compound & symmetry & case & experiment & method & remark & result \\
\hline
Ge2 Ta1 Ti2 & P4/mbm & - & - & r2SCAN & - & volume per atom 16.0 Å³/atom \\
MgCdZn2Te4 & I-4 & (103) surface & - & r2SCAN & - & surface formation energy 0.46 J m-2 \\
Mo1 Si4 W1(110) & P4/mmm & - & - & RPBE & on (110), next to W & dissociative adsorption barrier of gas-phase N2 (RPBE) 0.90 eV \\
KDyO2 & R-3m & - & - & HSE06 & 4f levels left out & calculated band gap 5.53 eV \\
LiAgGa2S4 & I-4 & - & - & HSE06 & - & calculated band gap 3.20 eV \\
Hg1 Mg2 Se4 Zn1 & I-42m & - & - & DD-r2SCANH with spin-orbit coupling & - & calculated band gap 2.40 eV \\
Nb5 S8 & P312 & - & - & r2SCAN & - & mass density 4.88 g/cm3; energy relative to the most stable decomposition products 9 meV per atom; cohesive energy per atom 5.61 eV atom⁻¹; total density of states (TDOS) at E_F 0.28 per eV per atom \\
Sc3IrSi3 & Pnma & (201) surface & - & r2SCAN & - & surface formation energy 1.68 J m-2 \\
Co7 Fe1(331) & Fm-3m & - & - & r2SCAN & - & surface formation energy 2.74 J m-2 \\
O11 Sr4 Zr4 & Pm & neutral vacancy on the O sublattice & - & r2SCAN & - & M_tot(with vacancy) − M_tot(pristine) 0.00 Bohr magnetons \\
TaSi2 & I4/mmm & - & TaSi2 (P6422): volume 14.47 Å³/atom (diffraction) & r2SCAN & - & volume per atom 14.5 Å³/atom \\
Cu2 La1 Mg1 & P6_3/mmc & - & - & r2SCAN & - & volume per atom 20.9 Å³/atom \\
C4 Hf3 Ti1 & Pm-3m & - & - & r2SCAN & - & shear elastic modulus 191 GPa; E 455 GPa \\
B2 Ni5 Zr1(103) & Immm & - & - & RPBE & - & RPBE ΔE_ads(*N) -1.20 eV \\
Al1 Li1 Se4 Zn2 & I-42m & - & - & r2SCAN+rVV10 & - & bulk modulus 55 GPa \\
Cs3 Cu4 O32 Rb1 S8 & P-1 & - & - & r2SCAN+U & - & mass density 3.57 g/cm3; energy relative to the most stable decomposition products 45 meV per atom \\